Computed values

Formula, Space group, Method, Calculated band gap [eV], expt.
Fe2Mo3O8, "P6_3mc, no. 186", vdW-DF3-opt2, 0.00, "optical gap 1.0 eV (taken as a direct gap, at room temperature, from a Tauc plot of absorption, on a single crystal)"
indium(III) telluride, "Imm2, no. 44", HSE06, 0.92, In2Te3 (F-43m): band gap 1.2 eV
zinc-blende AlAs, F-43m, optB88-vdW, 1.60, band gap 2.16 eV
rock-salt lithium bromide, "Fm-3m, no. 225", r2SCAN, 5.88, band gap 7.6 eV (NaCl structure)